{"compound": "Cd2TeSe", "space_group": "P-4m2", "method": "GGA-PBE", "cell parameter a [Å]": 4.524, "cell parameter along the c axis [Å]": 6.377, "crystallographic density Dx [g cm⁻³]": 5.489, "nearest-neighbor distance averaged over all atoms [Å]": 2.738, "shortest bond length from Te to its first coordination sphere [Å]": 2.829, "maximum distance from Te to its first-shell neighbors [Å]": 2.829}
{"compound": "CrF₄Na", "space_group": "P2₁/c, monoclinic", "method": "PBE+U", "cell parameter a [Å]": 8.027, "cell parameter along the b axis [Å]": 5.411, "cell parameter along the c axis [Å]": 7.553, "lattice parameter β (conventional cell) [°]": 101.6, "experiment": "a = 7.862, b = 5.328, c = 7.406 Å (crystal structure determination, on the paper's own axes)"}